First-principles data

cubic BaTiO3; LDA; average volume per atom 12.2 Å³ per atom [experiment: volume 12.89 Å³/atom (diffraction)]
Pt2B (space group P63/mmc, #194); HSE; magnetic moment per atom 0.00 μB/atom
pyrite-type MnSe2 (space group Pa-3, #205); PBE+U; site-resolved spin magnetic moment of Mn 4.51 μB [experiment: ordered moment 5 μB (cubic, for Mn, 4.2 K)]
NaCl-type SrO; revPBE; formation energy per atom -2.56 eV atom⁻¹ [experiment: formation enthalpy -592 kJ/mol (NaCl type, 298 K)]